Relaxed structures from a DFT study of Gd on Ga's site in GaSb (F-43m)

They can include metastable forms and reference structures, such as a clean host or a free molecule. Learned potentials proposed many of the starting structures, and made any amorphous part.

A periodic cell (Ga26GdSb27, charge -3, net moment 1 μB), relaxed in DD-RSH-CAM:
54
Lattice="9.157 0 -9.157 0 9.157 -9.157 9.157 9.157 0" pbc="T T T"
Ga 15.131 15.126 -18.057
Sb 10.319 10.392 -17.11
Sb 16.813 16.815 -16.75
Sb 13.57 13.553 -16.729
Ga 12.076 9.263 -15.415
Ga 9.232 12.109 -15.364
Ga 12.199 15.238 -15.253
Ga 9.132 6.104 -15.224
Ga 6.125 9.168 -15.241
Sb 13.689 10.635 -13.762
Sb 10.693 13.697 -13.785
Sb 13.763 16.768 -13.763
Sb 10.702 7.669 -13.737
Sb 7.632 10.763 -13.713
Sb 16.811 13.693 -13.697
Ga 6.123 6.095 -12.201
Ga 12.266 6.187 -12.169
Ga 9.159 9.19 -12.21
Ga 15.391 9.409 -12.206
Ga 12.241 12.223 -12.228
Ga 6.105 12.26 -12.154
Ga 12.247 18.283 -12.235
Ga 9.185 3.034 -12.147
Ga 9.606 15.336 -12.069
Sb 10.74 4.611 -10.678
Sb 7.648 7.64 -10.668
Sb 4.584 10.689 -10.705
Sb 10.697 10.723 -10.666
Sb 13.725 13.762 -10.668
Sb 13.813 7.667 -10.602
Sb 7.552 13.765 -10.572
Sb 17.074 10.738 -10.369
Sb 10.848 17.381 -10.251
Ga 6.147 3.1 -9.177
Ga 3.025 6.209 -9.227
Ga 9.173 6.089 -9.138
Ga 6.083 9.153 -9.145
Ga 12.255 9.188 -9.14
Ga 2.89 12.015 -9.14
Ga 9.145 12.243 -9.132
Sb 10.694 13.8 -7.651
Sb 7.64 4.612 -7.57
Sb 4.579 7.639 -7.587
Sb 10.722 7.648 -7.641
Sb 7.648 10.675 -7.623
Sb 13.769 10.743 -7.615
Ga 3.079 3.135 -6.108
Ga 6.166 6.202 -6.052
Ga 9.228 9.194 -6.108
Ga 6.107 12.17 -6.065
Sb 4.619 4.652 -4.554
Sb 7.766 7.694 -4.585
Sb 10.747 10.735 -4.577
Gd 7.888 7.715 -1.427

A periodic cell (Ga26GdSb27, charge +2), relaxed in HSE06:
54
Lattice="9.157 0 -9.157 0 9.157 -9.157 9.157 9.157 0" pbc="T T T"
Sb 10.509 10.407 -16.965
Sb 13.644 13.623 -16.796
Sb 16.229 16.701 -16.231
Ga 9.167 12.073 -15.376
Ga 12.181 9.214 -15.293
Ga 15.247 12.215 -15.245
Ga 9.069 6.161 -15.086
Sb 10.672 13.621 -13.829
Sb 10.69 7.692 -13.693
Sb 13.732 10.67 -13.738
Sb 13.732 16.656 -13.733
Sb 7.666 10.81 -13.596
Sb 16.796 13.621 -13.641
Ga 12.175 6.116 -12.177
Ga 9.159 9.172 -12.152
Ga 15.284 9.213 -12.182
Ga 12.224 12.215 -12.225
Ga 6.171 6.054 -12.14
Sb 11.244 16.696 -11.242
Sb 10.676 4.533 -10.677
Sb 7.659 7.624 -10.655
Sb 13.69 7.688 -10.69
Sb 10.67 10.757 -10.671
Sb 13.829 13.618 -10.674
Sb 4.725 10.814 -10.637
Sb 7.727 13.992 -10.588
Sb 16.954 10.409 -10.514
Ga 9.159 6.047 -9.155
Ga 3.229 6.158 -9.238
Ga 12.153 9.174 -9.158
Ga 15.376 12.077 -9.164
Ga 9.16 12.289 -9.153
Gd 9.155 17.104 -9.161
Ga 15.092 6.156 -9.077
Ga 6.168 9.172 -9.148
Ga 2.939 12.078 -9.146
Sb 10.655 7.626 -7.658
Sb 13.59 10.819 -7.668
Sb 10.585 14.003 -7.728
Sb 7.638 4.532 -7.636
Sb 4.627 7.69 -7.62
Sb 7.649 10.757 -7.637
Ga 2.986 3.305 -6.168
Ga 12.143 6.053 -6.172
Ga 9.16 9.172 -6.153
Ga 6.142 6.115 -6.133
Ga 5.886 0.423 -5.892
Sb 10.651 10.816 -4.716
Sb 4.579 4.68 -4.576
Sb 7.626 7.689 -4.617
Ga 3.269 0.426 -3.257
Ga 9.242 6.154 -3.222
Ga 6.17 3.295 -2.987
Ga 9.147 12.077 -2.937

A periodic cell (Ga26GdSb27, charge +1, atomic moments summing to 0.7 μB), relaxed in HSE06:
54
Lattice="9.157 0 -9.157 0 9.157 -9.157 9.157 9.157 0" pbc="T T T"
Ga 12.123 12.133 -18.299
Sb 10.545 10.511 -16.932
Sb 13.65 13.666 -16.785
Sb 16.387 16.577 -16.341
Ga 9.176 12.129 -15.35
Ga 12.179 9.213 -15.294
Ga 15.255 12.229 -15.255
Ga 9.159 6.088 -15.117
Sb 10.686 13.665 -13.821
Sb 10.695 7.682 -13.702
Sb 13.721 10.695 -13.749
Sb 7.656 10.769 -13.671
Sb 16.778 13.683 -13.662
Sb 13.732 16.789 -13.737
Ga 9.151 3.019 -12.152
Ga 6.124 6.124 -12.185
Ga 12.199 6.126 -12.183
Ga 9.154 9.182 -12.179
Ga 15.263 9.219 -12.203
Ga 12.215 12.229 -12.215
Sb 11.141 16.566 -11.085
Sb 10.682 4.576 -10.673
Sb 7.645 7.647 -10.669
Sb 13.72 7.678 -10.675
Sb 10.68 10.731 -10.675
Sb 4.647 10.77 -10.655
Sb 13.808 13.679 -10.689
Sb 16.853 10.621 -10.613
Sb 7.683 13.864 -10.63
Gd 9.042 17.484 -9.282
Ga 6.16 3.018 -9.156
Ga 9.158 6.098 -9.155
Ga 6.137 9.182 -9.157
Ga 3.198 6.084 -9.143
Ga 15.138 6.092 -9.122
Ga 12.185 9.184 -9.148
Ga 9.166 12.252 -9.147
Sb 10.649 13.853 -7.66
Sb 7.643 4.575 -7.63
Sb 10.671 7.647 -7.641
Sb 4.617 7.68 -7.614
Sb 7.639 10.731 -7.631
Sb 13.675 10.768 -7.647
Ga 3.033 3.178 -6.12
Ga 6.136 6.124 -6.108
Ga 12.188 6.116 -6.126
Ga 9.167 9.183 -6.124
Ga 5.988 0.23 -5.981
Sb 4.584 4.648 -4.571
Sb 7.64 7.68 -4.587
Sb 10.666 10.767 -4.633
Ga 3.176 0.231 -3.164
Ga 9.195 6.09 -3.174
Ga 6.137 3.186 -3.021

A periodic cell (Ga26GdSb27), relaxed in HSE06:
54
Lattice="9.157 0 -9.157 0 9.157 -9.157 9.157 9.157 0" pbc="T T T"
Ga 12.08 12.084 -18.266
Ga 15.19 15.205 -18.082
Sb 10.385 10.437 -17.086
Sb 13.631 13.63 -16.755
Sb 16.815 16.824 -16.636
Ga 12.068 9.257 -15.403
Ga 9.208 12.088 -15.39
Ga 9.179 6.098 -15.182
Ga 6.104 9.184 -15.177
Ga 15.282 12.228 -15.236
Ga 12.223 15.273 -15.248
Sb 13.645 10.71 -13.826
Sb 10.717 13.633 -13.838
Sb 10.716 7.687 -13.721
Sb 7.665 10.734 -13.704
Sb 16.8 13.739 -13.695
Sb 13.756 16.781 -13.713
Ga 9.393 15.209 -12.277
Ga 9.2 3.12 -12.171
Ga 6.138 6.123 -12.173
Ga 12.256 6.176 -12.181
Ga 3.137 9.185 -12.208
Ga 9.176 9.181 -12.187
Ga 15.251 9.455 -12.22
Ga 12.235 12.228 -12.189
Sb 7.659 7.66 -10.655
Sb 10.71 10.707 -10.656
Sb 13.772 13.74 -10.668
Sb 10.743 4.637 -10.646
Sb 13.805 7.693 -10.632
Sb 4.613 10.733 -10.65
Sb 7.679 13.791 -10.635
Sb 10.834 16.829 -10.65
Sb 16.927 10.801 -10.538
Ga 6.138 3.121 -9.11
Ga 3.129 6.1 -9.13
Ga 9.185 6.134 -9.13
Ga 6.129 9.18 -9.137
Ga 12.251 9.211 -9.101
Ga 9.209 12.234 -9.104
Sb 7.668 4.636 -7.571
Sb 4.594 7.688 -7.596
Sb 10.711 7.668 -7.603
Sb 7.658 10.706 -7.603
Sb 13.784 10.728 -7.582
Sb 10.72 13.778 -7.592
Ga 3.09 3.093 -6.063
Ga 6.135 6.177 -6.058
Ga 9.213 9.211 -6.062
Sb 4.614 4.641 -4.543
Sb 7.683 7.693 -4.508
Sb 10.729 10.728 -4.526
Ga 6.134 3.109 -3.026
Gd 7.931 7.867 -1.224

A periodic cell (Ga26GdSb27, charge -1, atomic moments summing to 0.5 μB), relaxed in HSE06:
54
Lattice="9.157 0 -9.157 0 9.157 -9.157 9.157 9.157 0" pbc="T T T"
Ga 12.069 12.077 -18.287
Ga 15.137 15.214 -18.095
Sb 10.364 10.437 -17.105
Sb 13.632 13.595 -16.758
Sb 16.821 16.836 -16.722
Ga 12.076 9.285 -15.395
Ga 9.182 12.081 -15.402
Ga 12.223 15.237 -15.251
Ga 9.147 6.123 -15.216
Ga 6.1 9.145 -15.221
Ga 15.283 12.203 -15.225
Sb 13.694 10.675 -13.777
Sb 10.718 13.593 -13.841
Sb 10.705 7.682 -13.739
Sb 7.635 10.714 -13.721
Sb 16.806 13.736 -13.705
Sb 13.744 16.774 -13.725
Ga 9.388 15.206 -12.328
Ga 9.182 3.097 -12.165
Ga 6.128 6.111 -12.185
Ga 12.237 6.178 -12.186
Ga 3.094 9.144 -12.207
Ga 9.168 9.176 -12.201
Ga 12.247 12.202 -12.188
Ga 15.32 9.456 -12.143
Sb 10.732 4.628 -10.669
Sb 7.65 7.652 -10.664
Sb 4.596 10.714 -10.675
Sb 10.699 10.697 -10.655
Sb 13.763 13.737 -10.664
Sb 13.733 7.686 -10.608
Sb 7.67 13.799 -10.648
Sb 10.745 16.837 -10.646
Sb 17.074 10.805 -10.397
Ga 3.095 6.123 -9.163
Ga 6.145 3.094 -9.133
Ga 9.175 6.115 -9.138
Ga 6.114 9.175 -9.144
Ga 12.228 9.197 -9.087
Ga 9.195 12.24 -9.119
Sb 7.641 4.629 -7.583
Sb 10.709 7.641 -7.604
Sb 4.576 7.682 -7.605
Sb 7.66 10.695 -7.612
Sb 13.77 10.729 -7.59
Sb 10.705 13.789 -7.605
Ga 3.08 3.103 -6.073
Ga 6.13 6.181 -6.071
Ga 9.228 9.194 -6.082
Sb 7.715 7.679 -4.569
Sb 4.608 4.651 -4.547
Sb 10.723 10.727 -4.538
Ga 6.129 3.107 -3.028
Gd 7.802 7.829 -1.353

A periodic cell (Ga26GdSb27, charge -2), relaxed in HSE06:
54
Lattice="9.157 0 -9.157 0 9.157 -9.157 9.157 9.157 0" pbc="T T T"
Ga 15.162 15.108 -18.078
Sb 10.369 10.407 -17.096
Sb 13.566 13.595 -16.746
Sb 16.794 16.781 -16.735
Ga 12.069 9.218 -15.422
Ga 9.244 12.097 -15.357
Ga 6.132 9.163 -15.232
Ga 15.245 12.195 -15.245
Ga 18.289 15.241 -15.222
Sb 13.626 10.673 -13.815
Sb 10.697 13.71 -13.803
Sb 13.759 16.773 -13.762
Sb 10.689 7.657 -13.738
Sb 7.641 10.754 -13.715
Sb 16.792 13.695 -13.704
Ga 15.286 9.393 -12.29
Ga 9.171 3.049 -12.16
Ga 6.115 6.098 -12.204
Ga 12.26 6.172 -12.184
Ga 3.104 9.137 -12.23
Ga 9.154 9.181 -12.21
Ga 6.11 12.243 -12.161
Ga 12.213 12.235 -12.23
Ga 9.597 15.332 -12.092
Sb 10.728 4.61 -10.669
Sb 7.639 7.64 -10.676
Sb 4.588 10.696 -10.698
Sb 10.689 10.717 -10.673
Sb 13.727 13.749 -10.679
Sb 13.844 7.664 -10.635
Sb 7.562 13.745 -10.577
Sb 16.903 10.706 -10.53
Sb 10.932 17.366 -10.221
Ga 6.139 3.114 -9.157
Ga 3.051 6.17 -9.193
Ga 9.17 6.109 -9.141
Ga 6.082 9.151 -9.149
Ga 12.26 9.201 -9.148
Ga 2.909 12.032 -9.141
Ga 9.148 12.23 -9.12
Sb 7.664 4.61 -7.571
Sb 4.59 7.628 -7.592
Sb 10.705 7.67 -7.637
Sb 7.631 10.679 -7.622
Sb 13.779 10.729 -7.609
Sb 10.697 13.776 -7.634
Ga 3.08 3.114 -6.098
Ga 12.193 6.104 -6.105
Ga 6.155 6.176 -6.06
Ga 9.197 9.211 -6.085
Sb 4.62 4.632 -4.553
Sb 7.689 7.708 -4.554
Sb 10.741 10.728 -4.563
Gd 7.995 7.696 -1.379

A periodic cell (Ga26GdSb27, charge -4), relaxed in HSE06:
54
Lattice="9.157 0 -9.157 0 9.157 -9.157 9.157 9.157 0" pbc="T T T"
Sb 10.648 10.797 -16.887
Sb 16.795 16.758 -16.787
Sb 13.802 13.676 -16.67
Ga 12.19 9.348 -15.331
Ga 9.221 12.27 -15.261
Ga 12.245 15.254 -15.253
Ga 18.19 15.17 -15.244
Ga 15.286 18.237 -15.227
Ga 15.302 12.166 -15.081
Sb 10.649 7.669 -13.878
Sb 7.634 10.726 -13.751
Sb 13.878 10.428 -13.656
Sb 10.762 13.726 -13.689
Sb 13.782 16.743 -13.672
Sb 17.03 13.532 -13.541
Ga 12.15 6.147 -12.287
Ga 9.156 9.13 -12.251
Ga 12.334 12.087 -12.301
Ga 15.328 15.097 -12.264
Ga 9.282 15.347 -12.232
Ga 12.215 18.28 -12.212
Sb 16.009 11.354 -11.413
Sb 10.64 4.562 -10.803
Sb 7.582 7.627 -10.727
Sb 13.687 7.588 -10.697
Sb 10.666 10.706 -10.73
Sb 4.545 10.767 -10.697
Sb 13.638 13.778 -10.673
Sb 7.63 13.869 -10.699
Sb 10.476 17.09 -10.626
Gd 17.545 9.857 -9.421
Ga 12.042 15.406 -9.335
Ga 9.139 6.071 -9.235
Ga 12.179 9.139 -9.205
Ga 6.078 9.197 -9.185
Ga 9.139 12.26 -9.201
Ga 12.215 3.221 -9.123
Ga 15.17 6.11 -9.067
Ga 15.147 12.242 -9.121
Sb 10.68 7.582 -7.679
Sb 4.485 7.68 -7.709
Sb 7.624 10.727 -7.652
Sb 10.674 13.816 -7.69
Sb 7.599 4.598 -7.64
Sb 13.711 10.627 -7.605
Ga 6.068 6.191 -6.163
Ga 9.192 9.164 -6.175
Ga 12.207 12.253 -6.175
Sb 7.684 7.63 -4.652
Sb 10.759 10.669 -4.662
Sb 4.577 4.625 -4.626
Ga 6.121 3.119 -3.05
Ga 0.51 2.13 -2.334
Ga 6.938 8.513 -2.255

A periodic cell (Ga26GdSb27, charge -3, atomic moments summing to 0.5 μB), relaxed in HSE06:
54
Lattice="9.157 0 -9.157 0 9.157 -9.157 9.157 9.157 0" pbc="T T T"
Ga 15.119 15.118 -18.068
Sb 10.361 10.418 -17.087
Sb 16.786 16.792 -16.765
Sb 13.579 13.565 -16.714
Ga 12.096 9.259 -15.397
Ga 9.237 12.12 -15.355
Ga 9.128 6.109 -15.233
Ga 6.125 9.162 -15.246
Ga 12.199 15.242 -15.248
Sb 10.706 13.703 -13.777
Sb 13.759 16.776 -13.758
Sb 10.699 7.664 -13.737
Sb 13.703 10.642 -13.746
Sb 7.633 10.758 -13.717
Sb 16.81 13.701 -13.702
Ga 9.179 3.04 -12.154
Ga 6.118 6.095 -12.203
Ga 12.258 6.177 -12.168
Ga 3.09 9.134 -12.225
Ga 9.159 9.188 -12.211
Ga 15.387 9.381 -12.205
Ga 12.242 12.222 -12.221
Ga 6.104 12.254 -12.156
Ga 9.579 15.337 -12.086
Sb 10.731 4.607 -10.677
Sb 7.646 7.641 -10.672
Sb 4.586 10.692 -10.703
Sb 10.693 10.72 -10.665
Sb 13.731 13.76 -10.665
Sb 13.801 7.653 -10.593
Sb 7.533 13.764 -10.565
Sb 17.063 10.735 -10.395
Sb 10.856 17.372 -10.255
Ga 6.153 3.095 -9.178
Ga 3.032 6.211 -9.22
Ga 9.172 6.095 -9.139
Ga 6.088 9.158 -9.145
Ga 12.252 9.185 -9.136
Ga 2.91 12.036 -9.138
Ga 9.141 12.25 -9.133
Sb 7.644 4.611 -7.576
Sb 4.586 7.643 -7.591
Sb 10.721 7.65 -7.637
Sb 7.651 10.68 -7.623
Sb 13.77 10.741 -7.616
Sb 10.695 13.799 -7.647
Ga 3.077 3.131 -6.105
Ga 6.163 6.196 -6.063
Ga 9.225 9.195 -6.11
Ga 6.108 12.169 -6.062
Sb 4.619 4.65 -4.553
Sb 7.753 7.702 -4.605
Sb 10.744 10.732 -4.574
Gd 7.904 7.716 -1.44

A periodic cell (Ga26GdSb27, charge +2), relaxed in DD-RSH-CAM:
54
Lattice="9.157 0 -9.157 0 9.157 -9.157 9.157 9.157 0" pbc="T T T"
Ga 12.098 12.096 -18.308
Sb 10.537 10.428 -16.939
Sb 13.646 13.628 -16.787
Sb 16.263 16.696 -16.262
Ga 9.156 12.082 -15.374
Ga 12.195 9.187 -15.286
Ga 15.251 12.204 -15.249
Ga 9.079 6.151 -15.085
Sb 10.677 13.616 -13.828
Sb 10.684 7.681 -13.69
Sb 13.736 10.664 -13.738
Sb 13.73 16.659 -13.73
Sb 7.648 10.806 -13.61
Sb 16.789 13.626 -13.644
Ga 12.175 6.111 -12.175
Ga 9.15 9.176 -12.166
Ga 15.281 9.184 -12.197
Ga 12.221 12.203 -12.222
Ga 6.164 6.053 -12.139
Sb 11.21 16.686 -11.208
Sb 10.664 4.548 -10.665
Sb 7.646 7.636 -10.664
Sb 13.689 7.678 -10.683
Sb 10.668 10.74 -10.669
Sb 4.701 10.814 -10.654
Sb 13.828 13.614 -10.679
Sb 7.723 13.986 -10.593
Sb 16.928 10.43 -10.542
Ga 3.239 6.147 -9.235
Ga 6.155 9.19 -9.161
Ga 12.168 9.177 -9.15
Ga 15.374 12.085 -9.155
Ga 9.168 12.286 -9.161
Gd 9.153 17.215 -9.159
Ga 9.151 6.081 -9.149
Ga 15.09 6.148 -9.082
Sb 13.605 10.812 -7.651
Sb 10.594 13.994 -7.724
Sb 7.641 4.543 -7.64
Sb 10.665 7.636 -7.646
Sb 4.634 7.685 -7.635
Sb 7.655 10.753 -7.646
Ga 2.988 3.294 -6.159
Ga 12.142 6.053 -6.162
Ga 6.137 6.118 -6.133
Ga 9.169 9.187 -6.147
Ga 5.905 0.387 -5.91
Sb 10.665 10.811 -4.696
Sb 4.578 4.678 -4.576
Sb 7.642 7.679 -4.627
Ga 3.245 0.388 -3.233
Ga 9.24 6.14 -3.231
Ga 6.162 3.288 -2.988
Ga 9.153 12.094 -2.94

A periodic cell (Ga26GdSb27, charge +1, atomic moments summing to 0.8 μB), relaxed in DD-RSH-CAM:
54
Lattice="9.157 0 -9.157 0 9.157 -9.157 9.157 9.157 0" pbc="T T T"
Sb 10.604 10.615 -16.865
Sb 13.678 13.686 -16.773
Sb 16.471 16.599 -16.421
Ga 12.186 9.196 -15.286
Ga 15.256 12.208 -15.258
Ga 9.166 6.066 -15.171
Sb 10.698 13.69 -13.791
Sb 10.693 7.65 -13.724
Sb 7.659 10.745 -13.689
Sb 13.718 10.683 -13.748
Sb 16.77 13.698 -13.692
Sb 13.732 16.815 -13.736
Ga 9.152 3.061 -12.188
Ga 6.11 6.132 -12.202
Ga 12.212 6.113 -12.199
Ga 9.159 9.161 -12.201
Ga 15.258 9.203 -12.211
Ga 12.209 12.211 -12.209
Sb 11.05 16.609 -10.994
Sb 10.686 4.584 -10.679
Sb 7.638 7.64 -10.678
Sb 13.737 7.652 -10.68
Sb 10.683 10.693 -10.68
Sb 16.781 10.725 -10.676
Sb 4.631 10.752 -10.655
Sb 13.772 13.705 -10.696
Sb 7.678 13.811 -10.643
Gd 9.051 17.762 -9.259
Ga 6.115 3.07 -9.152
Ga 9.155 6.103 -9.158
Ga 6.12 9.168 -9.158
Ga 12.204 9.162 -9.154
Ga 9.166 12.222 -9.153
Ga 12.161 3.025 -9.14
Ga 3.145 6.079 -9.138
Ga 15.186 6.084 -9.126
Sb 7.633 4.589 -7.624
Sb 10.674 7.639 -7.639
Sb 4.597 7.658 -7.618
Sb 7.637 10.698 -7.631
Sb 13.698 10.735 -7.649
Sb 10.668 13.782 -7.647
Ga 9.172 3.031 -6.151
Ga 3.045 3.11 -6.113
Ga 6.118 6.122 -6.098
Ga 12.202 6.129 -6.114
Ga 9.162 9.167 -6.111
Ga 6.027 0.174 -6.011
Sb 4.587 4.607 -4.572
Sb 7.637 7.658 -4.573
Sb 10.663 10.736 -4.611
Ga 3.15 0.18 -3.128
Ga 9.195 6.091 -3.129
Ga 6.145 3.138 -3.021

A periodic cell (Ga26GdSb27), relaxed in DD-RSH-CAM with forces of up to 0.15 eV/Å left:
54
Lattice="9.157 0 -9.157 0 9.157 -9.157 9.157 9.157 0" pbc="T T T"
Ga 12.082 12.077 -18.255
Ga 15.183 15.2 -18.087
Sb 10.419 10.434 -17.051
Sb 13.628 13.635 -16.753
Sb 16.773 16.782 -16.604
Ga 12.09 9.237 -15.39
Ga 9.224 12.085 -15.39
Ga 9.184 6.088 -15.181
Ga 6.086 9.197 -15.182
Ga 15.277 12.223 -15.238
Ga 12.214 15.275 -15.244
Sb 13.653 10.703 -13.812
Sb 10.703 13.644 -13.825
Sb 10.722 7.674 -13.72
Sb 7.669 10.727 -13.711
Sb 16.796 13.738 -13.699
Sb 13.744 16.795 -13.714
Ga 9.365 15.204 -12.264
Ga 9.21 3.13 -12.189
Ga 6.124 6.123 -12.185
Ga 12.264 6.167 -12.176
Ga 3.124 9.205 -12.216
Ga 9.176 9.173 -12.197
Ga 15.242 9.419 -12.222
Ga 12.231 12.229 -12.192
Ga 6.139 12.256 -12.185
Sb 7.654 7.653 -10.665
Sb 10.704 10.707 -10.665
Sb 13.765 13.744 -10.667
Sb 10.851 16.796 -10.682
Sb 10.747 4.625 -10.642
Sb 13.812 7.691 -10.62
Sb 4.611 10.73 -10.648
Sb 16.868 10.832 -10.605
Sb 7.67 13.804 -10.628
Ga 6.133 3.132 -9.111
Ga 3.126 6.103 -9.122
Ga 9.185 6.133 -9.14
Ga 6.125 9.174 -9.143
Ga 12.249 9.218 -9.106
Ga 9.202 12.239 -9.114
Sb 7.682 4.627 -7.575
Sb 4.605 7.676 -7.592
Sb 10.709 7.667 -7.608
Sb 7.652 10.707 -7.61
Sb 13.779 10.738 -7.59
Sb 10.717 13.775 -7.596
Ga 3.098 3.107 -6.07
Ga 6.158 6.17 -6.056
Ga 9.215 9.218 -6.069
Sb 4.625 4.638 -4.544
Sb 7.694 7.699 -4.497
Sb 10.732 10.741 -4.543
Gd 8.008 7.959 -1.13

A periodic cell (Ga26GdSb27, charge -1, atomic moments summing to 0.6 μB), relaxed in DD-RSH-CAM with forces of up to 0.10 eV/Å left:
54
Lattice="9.157 0 -9.157 0 9.157 -9.157 9.157 9.157 0" pbc="T T T"
Ga 12.073 12.085 -18.278
Ga 15.13 15.204 -18.093
Sb 10.413 10.45 -17.062
Sb 13.631 13.608 -16.749
Sb 16.795 16.805 -16.719
Ga 12.1 9.266 -15.375
Ga 9.197 12.085 -15.402
Ga 9.151 6.117 -15.221
Ga 6.097 9.148 -15.228
Ga 15.275 12.206 -15.226
Ga 12.213 15.251 -15.247
Sb 13.701 10.679 -13.764
Sb 10.712 13.607 -13.831
Sb 10.71 7.671 -13.736
Sb 7.648 10.712 -13.732
Sb 16.797 13.738 -13.706
Sb 13.736 16.785 -13.723
Ga 9.376 15.199 -12.322
Ga 9.185 3.101 -12.172
Ga 6.118 6.116 -12.191
Ga 12.247 6.168 -12.185
Ga 3.078 9.157 -12.206
Ga 9.169 9.171 -12.209
Ga 6.134 12.249 -12.189
Ga 12.241 12.209 -12.191
Ga 15.311 9.442 -12.147
Sb 10.734 4.625 -10.666
Sb 7.648 7.652 -10.666
Sb 4.588 10.716 -10.668
Sb 10.695 10.696 -10.664
Sb 13.758 13.743 -10.668
Sb 10.739 16.814 -10.666
Sb 13.748 7.676 -10.602
Sb 7.663 13.806 -10.646
Sb 17.042 10.806 -10.433
Ga 3.089 6.13 -9.159
Ga 6.143 3.1 -9.138
Ga 9.175 6.117 -9.142
Ga 6.108 9.174 -9.146
Ga 12.228 9.197 -9.099
Ga 9.193 12.242 -9.126
Sb 7.652 4.623 -7.585
Sb 10.703 7.648 -7.607
Sb 4.585 7.675 -7.601
Sb 7.65 10.7 -7.617
Sb 13.768 10.728 -7.598
Sb 10.708 13.782 -7.607
Ga 3.088 3.102 -6.08
Ga 6.146 6.175 -6.07
Ga 9.218 9.204 -6.083
Sb 7.721 7.679 -4.552
Sb 4.617 4.642 -4.55
Sb 10.722 10.734 -4.548
Gd 7.824 7.855 -1.322

A periodic cell (Ga26GdSb27, charge -2), relaxed in DD-RSH-CAM:
54
Lattice="9.157 0 -9.157 0 9.157 -9.157 9.157 9.157 0" pbc="T T T"
Ga 15.152 15.104 -18.08
Sb 10.41 10.425 -17.072
Sb 13.569 13.605 -16.733
Sb 16.772 16.76 -16.748
Ga 12.08 9.203 -15.413
Ga 9.248 12.11 -15.362
Ga 6.128 9.157 -15.243
Ga 15.244 12.197 -15.242
Ga 18.288 15.245 -15.235
Sb 13.623 10.681 -13.813
Sb 10.704 13.709 -13.79
Sb 10.692 7.646 -13.736
Sb 7.646 10.745 -13.727
Sb 16.784 13.71 -13.71
Sb 13.748 16.79 -13.747
Ga 15.271 9.395 -12.298
Ga 9.157 3.049 -12.175
Ga 6.109 6.109 -12.202
Ga 12.267 6.167 -12.179
Ga 3.093 9.159 -12.209
Ga 9.158 9.179 -12.218
Ga 6.123 12.245 -12.169
Ga 12.216 12.235 -12.219
Ga 9.572 15.327 -12.108
Sb 10.715 4.607 -10.676
Sb 7.639 7.647 -10.676
Sb 4.598 10.71 -10.691
Sb 10.687 10.712 -10.674
Sb 13.739 13.743 -10.676
Sb 13.848 7.666 -10.632
Sb 16.884 10.694 -10.566
Sb 7.559 13.751 -10.564
Sb 10.921 17.322 -10.233
Ga 6.146 3.093 -9.161
Ga 3.068 6.163 -9.181
Ga 9.166 6.111 -9.147
Ga 6.087 9.16 -9.145
Ga 12.253 9.195 -9.149
Ga 2.914 12.053 -9.139
Ga 9.147 12.23 -9.124
Sb 7.662 4.609 -7.583
Sb 4.604 7.63 -7.587
Sb 10.703 7.661 -7.633
Sb 7.634 10.684 -7.616
Sb 13.775 10.721 -7.615
Sb 10.701 13.767 -7.632
Ga 3.086 3.106 -6.099
Ga 12.196 6.109 -6.088
Ga 6.169 6.176 -6.056
Ga 9.195 9.207 -6.087
Sb 4.624 4.629 -4.556
Sb 10.735 10.728 -4.569
Sb 7.679 7.728 -4.545
Gd 8.002 7.706 -1.372

A periodic cell (Ga26GdSb27, charge -4), relaxed in DD-RSH-CAM:
54
Lattice="9.157 0 -9.157 0 9.157 -9.157 9.157 9.157 0" pbc="T T T"
Sb 10.633 10.792 -16.885
Sb 16.775 16.778 -16.801
Sb 13.805 13.681 -16.67
Ga 12.181 9.354 -15.318
Ga 12.237 15.245 -15.255
Ga 18.174 15.187 -15.253
Ga 15.27 18.247 -15.232
Ga 15.296 12.163 -15.073
Sb 10.643 7.668 -13.864
Sb 13.856 10.462 -13.657
Sb 7.627 10.717 -13.745
Sb 10.74 13.725 -13.7
Sb 13.778 16.739 -13.684
Sb 17.003 13.547 -13.569
Ga 12.15 6.158 -12.281
Ga 12.337 12.121 -12.302
Ga 15.332 15.102 -12.273
Ga 9.166 9.144 -12.239
Ga 12.213 18.282 -12.225
Sb 16.051 11.328 -11.376
Sb 10.671 4.584 -10.766
Sb 7.598 7.619 -10.729
Sb 13.668 7.58 -10.677
Sb 4.547 10.75 -10.691
Sb 10.691 10.711 -10.728
Sb 7.626 13.836 -10.694
Sb 13.648 13.788 -10.674
Sb 10.498 17.044 -10.664
Gd 17.616 9.792 -9.481
Ga 12.048 15.393 -9.322
Ga 9.151 6.081 -9.213
Ga 12.191 9.148 -9.184
Ga 6.093 9.186 -9.184
Ga 9.146 12.238 -9.191
Ga 12.219 3.206 -9.101
Ga 15.177 6.107 -9.074
Ga 15.163 12.252 -9.129
Sb 10.685 7.598 -7.66
Sb 4.484 7.692 -7.703
Sb 10.661 13.808 -7.684
Sb 7.602 4.597 -7.642
Sb 7.619 10.719 -7.636
Sb 13.72 10.655 -7.609
Ga 6.065 6.187 -6.178
Ga 9.187 9.165 -6.153
Ga 12.207 12.257 -6.171
Ga 9.208 3.103 -6.109
Sb 7.667 7.625 -4.665
Sb 10.768 10.671 -4.671
Sb 4.573 4.63 -4.625
Ga 6.108 3.105 -3.055
Ga 9.243 6.179 -3.085
Ga 0.534 2.189 -2.352
Ga 6.884 8.511 -2.282
